First-principles data

Zr3TaGe2 (P-3m1, No. 164)
functional: HSE12
calculated bandgap energy: 0.00 eV

SnO2 (I-42d)
functional: AM05
calculated bandgap energy: 2.38 eV
measured: SnO2 (phase not stated): band gap 3.6 eV (bulk, approximate)

CsCrTe2 (R3m), -1% biaxial strain in the (0001) plane
functional: r2SCAN meta-GGA
calculated bandgap energy: 0.60 eV

TiWMoCo (Imm2, No. 44), +1% uniaxial strain along [010]
functional: SCAN+rVV10
calculated bandgap energy: 0.00 eV

Be2SbN3 (Cmc21, No. 36)
functional: DD-RSH-CAM
calculated bandgap energy: 3.67 eV

TlInSn2Bi2 (Cm, No. 8)
functional: TM
calculated bandgap energy: 0.00 eV

alpha-bismuth ferrite, +2% biaxial strain in the (11-20) plane, other dimensions held
functional: DFT (PBEsol)
calculated bandgap energy: 0.96 eV

PtCu6Ge (P-6m2, No. 187)
functional: MS1
calculated bandgap energy: 0.00 eV

MnRu4Sn3 (I4/mmm, No. 139)
functional: DFT (PBEsol)
calculated bandgap energy: 0.00 eV

URhSb (F-43m, No. 216)
functional: DFT-LDA
calculated bandgap energy: 0.00 eV

Ge5Si8C (R3m, No. 160), -3% biaxial strain in the (0001) plane, other dimensions held
functional: GFN1-xTB (tight binding)
calculated bandgap energy: 0.00 eV

Y2S2Se (Imm2, No. 44)
functional: DFT (PBEsol)
calculated bandgap energy: 1.18 eV

SbSe2 (C2/m), +2% biaxial strain in the (001) plane, other dimensions held
functional: GW (G₀W₀@r2SCAN)
calculated bandgap energy: 1.25 eV

zirconium dodecaboride (Fm-3m, No. 225)
functional: PBEsol+SOC
calculated bandgap energy: 0.00 eV
measured: band gap 0 eV (a metal, no gap)

In6P3AsSb2 (P3m1)
functional: HSE06 hybrid DFT
calculated bandgap energy: 0.00 eV

RbK4CuBi2 (R-3m, No. 166)
functional: PBEsol+D3
calculated bandgap energy: 0.38 eV